First-principles data

Formula	Symmetry	Case	Method	Remark	Result	experiment
Ru₂NiSnSi₂	P4/mmm	-	PBEsol	-	compression modulus 203 GPa	-
MoVTe4	P-3m1	-	r2SCAN+rVV10	-	largest atomic spin magnetic moment 1.215 μ_B	-
Ca₂MgPt₄Ge₃	P4̄m2	-	TM	doubtful: it includes the strain energy of another functional's geometry	ΔE_f -0.76 eV atom⁻¹	-
ordered Zr₀.₅Ti₀.₅NiSi	R3m	-	PBEsol	-	lowest q = 0 optical phonon frequency ν_opt (minus sign if imaginary) 147.2 cm^-1	-
CrMnF₆	R3̄	using the CrNiF₆ cell parameters	HSE06	-	net magnetization 0.12 Bohr magnetons per atom	-
Na₂ZnSnSe₄	Fmm2	-	HSE06	-	energy per atom referenced to the I4̄2m-ordered phase with 100% unlike pairs 24.31 meV per atom	-
Sc₂S₃	Fddd	biaxially strained by +2.4% in the (001) plane, cell otherwise fixed	DD-PBE0	-	calculated direct band gap 2.113 eV	unstrained Sc2S3 (Fddd): band gap = 2.8 eV
Fe₈CoNi	P3m1	-	PBEsol	-	ΔE_f 0.01 eV atom⁻¹	-
Pb4Ge3Sn	Cmm2	+3% biaxial strain in the (100) plane, other dimensions held	PBEsol	-	D(E) averaged from about 0.2 eV below to about 0.2 eV above E_F 0.314 states/eV per atom; average in-plane stress (tensile positive) 2.291 GPa	-
Al4GaAs5	I-4	-	DD-r2SCANH	-	calculated band gap E_g 2.25 eV	-
LuBiC₃N₆	R3	-2% biaxial strain parallel to (0001)	HSE06	-	calculated direct band gap 3.971 eV; E(ε) − E(0) 3.998 meV per atom; average in-plane stress (tensile positive) -1.748 GPa	-
C₇H₅P	Pc	under an applied pressure of 0.5 GPa	HISS	-	calculated band gap E_g 3.82 eV	-
ordered Hf₀.₅Zr₀.₅Ag₄	C2/m	-	EV93	-	D(E) averaged from about 0.2 eV below to about 0.2 eV above E_F 0.452 states/eV per atom	-
EuPtAl₂	R3̄m	-	PBEsol	-	D(E) averaged from about 0.2 eV below to about 0.2 eV above E_F 1.073 states/eV per atom; avg. Fermi velocity v_F 2.735 10⁵ m/s; spin polarization around the Fermi energy 44.83 %; modulus of rigidity (Hill average) 43.47 GPa; VRH-averaged elastic modulus E 108.0 GPa; largest atomic spin magnetic moment 6.844 μ_B	-
Nb₉AsO₂₅	P4/n	uniaxial [110] strain of +3%	HSE06	doubtful	electron effective mass m* 1.14 m_e	-
CrTa4NbGe6	P2/m	-	PBEsol	-	compression modulus 147 GPa	-
Hf₃Ti₃CoSeS	P6̄	+0.8% biaxial strain parallel to (0001)	PET-OMAD-S (machine-learned potential)	-	E(ε) − E(0) 1.164 meV per atom; average in-plane stress (tensile positive) 1.520 GPa	-
KGaSnS₄	I4̄	-	HSE06	-	electron effective mass m* 0.47 m_e	-
cubic perovskite SrNbO3	Pm-3m	at 10 GPa	PBEsol	-	average volume per atom 12.4 Å3/atom	SrNbO3 (Pnma) at ambient pressure: volume = 13.07 Å³/atom (diffraction)
Ag₃NbSeTe₃	R3m	-	r²SCAN	-	compression modulus 22 GPa	-
Cr₂BiTe₆	P3̄1m	AFM stacking of FM (112̄0) layers	LDA	doubtful: it includes the strain energy of another functional's geometry	ΔE vs. ferromagnetic start 60.24 meV per Cr atom	-
C16H6S6	C2/c	at 1.5 GPa	EV93	doubtful	electron effective mass m* 3.05 m_e	-
Ba₂La₂O₅	P2₁/c	-	HLE17	-	589 nm reflectivity 13.04 %; n at 589 nm 2.131; extinction coefficient κ (λ = 589 nm) 0.000; n at 193 nm 2.398; extinction coefficient κ (λ = 193 nm) 0.591	-
Nb₂Mo₃Se₁₀	Cm	under an applied pressure of 1 GPa	rVV10	doubtful: the average over energy may be far from the value at the Fermi level itself, and can even change the other way	D(E) averaged from about 0.4 eV below to about 0.4 eV above E_F 0.343 states/eV per atom	-
ScInSi₂	P3̄m1	-	HSE06	-	calculated band gap E_g 0.00 eV	-
Sc₃Cu	Cmcm	-	PBEsol	-	ΔE_f -0.10 eV atom⁻¹	-
CrPd2Ag	P4/mmm	at 8 GPa	PBEsol	doubtful: differences from other cells or methods may come from unequal k-meshes, smearings or other settings	magnetocrystalline anisotropy energy (MAE, easy axis positive) -0.002 meV per atom; K_u -0.024 MJ/m³	-
Pd₂CdIn₅	Amm2	under an applied pressure of 3 GPa	r²SCAN	-	density ρ 9.071 g/cm3; mean NN distance 2.781 Å; largest Cd–ligand distance in the first coordination shell 2.848 Å; volume strain ε_V -4.070 %	-
In2GaAl2As5	I-4m2	-	optB88-vdW	-	ΔE_f -0.40 eV atom⁻¹	-
RuRhNiAg	Cmm2	-	HSE12s	-	D(E) averaged from about 0.2 eV below to about 0.2 eV above E_F 0.672 states/eV per atom; avg. Fermi velocity v_F 5.456 10⁵ m/s	-
AuSn₄InSb₄	P2	uniaxial [001] strain of -0.5%	PBEsol	-	calculated band gap E_g 0.00 eV	-
Li5NBr2	Immm	-	LAK	doubtful	directional harmonic mean hole mass ⟨1/m_h*⟩⁻¹ 4.987 m_e	-